Q: What does PET-OMat-S (machine-learned potential) give for Ta substituting for Nb in Nb2Ru6B (Fm-3m) (1 in 8)?
A: The ΔE_sub is -0.32 eV.

Q: What does PBEsol give for CoSb2O6 (P-31m) (remark: not the ground state)?
A: The theoretical HOMO-LUMO gap is 0.044 eV.

Q: What does PBEsol give for Au4Ag2LiCd2 (Cm)?
A: The density of states N(E) averaged over approximately E_F ± 0.4 eV is 0.267 states/eV per atom and the mixing energy relative to Au4Ag2Li3 and Au4Ag2Cd3 in the C2/m structure is -11.35 meV atom⁻¹.

Q: What does vdW-DF3-opt1 give for As replacing S (AsS) (site 3 of 3) in Cu2HgSnS4 (Pmn21) (As doping level: 12.5%)?
A: The theoretical HOMO-LUMO gap is 0.000 eV.

Q: What does SOGGA give for CuAg3Al3 (R3)?
A: The average volume per atom is 15.1 A^3/atom.

Task: estimate the PBEsol result for Zr3W3Al2C4 (P-3m1).
Answer: density of states N(E) averaged over approximately E_F ± 0.4 eV 0.374 states/eV per atom

Q: What does r²SCAN+rVV10 give for Sr substituting for La in La2NiAl4Ge2 (I4/mmm) (1 in 8)?
A: The density of states N(E) averaged over approximately E_F ± 0.4 eV is 0.422 states/eV per atom.

Task: estimate the HSE06 result for hexagonal diamond Si (P63/mmc).
Answer: theoretical band-gap energy 0.96 eV
In experiments on Si (P63/mmc), the band gap is 1.2 eV (4-layer polytype, optical transmission).

Task: estimate the r2SCAN result for F replacing O (FO) (6-fold site) in Li3BiO4 (P2/c) (F doping level: 4.17%).
Answer: lattice parameter a 5.210 Å, length of lattice vector b 6.275 Å, unit-cell parameter c 5.309 Å, average distance from the dopant site to its 6 nearest neighbors 2.226 Å and ΔV_atom/V_atom 1.173 %

Q: What does r²SCAN+rVV10+SOC give for Ga replacing Ti (GaTi) (site 1 of 2) in TiGeO4 (Pmmm) (1/8 substitution)?
A: The ΔE_sub is 5.78 eV.

Q: What does HSE06 give for the (110) surface plane of Y3ScIn4 (P4/mmm) (slab thickness = 7.7 Å)?
A: The electron work function is 3.79 eV.

Task: estimate the PBEsol result for a neutral O vacancy (Vac_O) (site 3 of 4) in MgV3O4F4 (Pm) (24-site supercell).
Answer: theoretical HOMO-LUMO gap 0.000 eV

Task: estimate the OFR2 result for N replacing Se (NSe) in Nb5Se4 (I4/m) (1/12 substitution) (remark: doubtful: it includes the strain energy of another functional's geometry).
Answer: ΔE_sub 0.69 eV

Task: estimate the r2SCAN result for Cu replacing Zn (CuZn) in Nb2MoZn (P4/mmm) (Cu doping level: 10%).
Answer: lattice parameter a 3.280 Å, unit-cell parameter c 6.077 Å, average distance from the dopant site to its 14 nearest neighbors 2.949 Å and ΔV_atom/V_atom -0.284 %

Q: What does HSE06 give for Ag2CuIn4 (C2/m)?
A: The theoretical band-gap energy is 0.00 eV.

Q: What does r2SCAN give for the (11-20) surface of CsLi2BiBr6 (R-3) (3.5 Å film)?
A: The theoretical smallest valence-to-conduction band gap at the same k-point is 1.480 eV.

Task: estimate the r2SCAN result for Cu2FeSiSe4 (Fmm2) (remark: not the ground state).
Answer: total magnetic moment per atom 0.50 μB/atom

Task: estimate the r2SCAN result for Na2UO4 (Pbam).
Answer: average volume per atom 13.8 A^3/atom
When Na2UO4 (Pccn) is measured, the volume is 14.49 Å³/atom (diffraction).

Task: estimate the optB88-vdW result for VSeSN3Cl2 (P-1) (remark: doubtful: it includes the strain energy of another functional's geometry).
Answer: mixing energy relative to VS2N3Cl2 and VSe2N3Cl2 in the P-1 structure -16.61 meV atom⁻¹

Q: What does r²SCAN+SOC give for a neutral Rh vacancy (VRh) (9-fold site) in Y3Rh4In7 (P-1) (28-atom host supercell, chemical potentials taken from the elemental phases) (remark: doubtful: it includes the strain energy of another functional's geometry)?
A: The energy of formation is 0.95 eV.

Task: estimate the PBEsol result for the (100) surface plane of BaCuSn (P4/nmm) (slab thickness = 7.0 Å).
Answer: electron work function 2.83 eV

Task: estimate the r²SCAN+rVV10 result for Sc substituting for Zr (site 2 of 2) in Lu4Zr3O12 (P-1) (1 in 6) (remark: doubtful: it includes the strain energy of another functional's geometry).
Answer: ΔE_sub 2.66 eV

Q: What does PET-MAD-S 1.6 (machine-learned potential) give for Mg2Sc3Zr (P4/mmm)?
A: The elastic stiffness coefficient c44 is 45.51 GPa, the ν_VRH is 0.304, the longitudinal wave speed c_L in a polycrystal is 5.095 km s⁻¹, the transverse elastic wave velocity in the polycrystal is 2.705 km s⁻¹ and the θ_D^el is 312.6 K.

Q: What does N12 give for the (101) surface plane of Rh5Zn4Si (P4/mmm) (slab thickness = 8.7 Å)?
A: The density of states N(E) averaged over approximately E_F ± 0.2 eV is 0.644 states/eV per atom.

Task: estimate the PBEsol result for Pd8Al7Ir (P1) (large pair separation) (remark: doubtful: the cell, or its vacuum, may be too small for this result).
Answer: pair association energy (negative favors association) -0.296 eV

Task: estimate the HSE06 result for Pd5SnAs2 (Immm).
Answer: theoretical band-gap energy 0.00 eV

Q: What does AM05 give for Sn substituting for Ga in Sc2GaAl2N5 (R-3m) (1 in 4)?
A: The theoretical largest energy gap near the Fermi level is 1.135 eV and the theoretical HOMO-LUMO gap is 0.000 eV.

Task: estimate the r²SCAN+SOC result for Sc2ZrAl5 (I4/mmm).
Answer: density of states N(E) averaged over approximately E_F ± 0.4 eV 0.477 states/eV per atom

Q: What does LDA give for the (100) surface plane of Pb2CdS3 (Imm2) (slab thickness = 6.3 Å)?
A: The electron work function is 4.61 eV.

Q: What does HSE12 give for the (10-10) surface plane of Ca2VIr3 (P63/mmc) (slab thickness = 14.2 Å) (remark: doubtful: it includes the strain energy of another functional's geometry)?
A: The surface energy γ is 1.60 J m-2.

Q: What does MS-B86bl give for the (100) surface plane of YCo2Si2 (I4/mmm) (slab thickness = 5.7 Å) (remark: doubtful: it includes the strain energy of another functional's geometry)?
A: The surface energy γ is 2.32 J m-2.

Q: What does r2SCAN give for the (010) surface plane of Zr5CN4 (Immm) (slab thickness = 9.1 Å)?
A: The electron work function is 2.17 eV.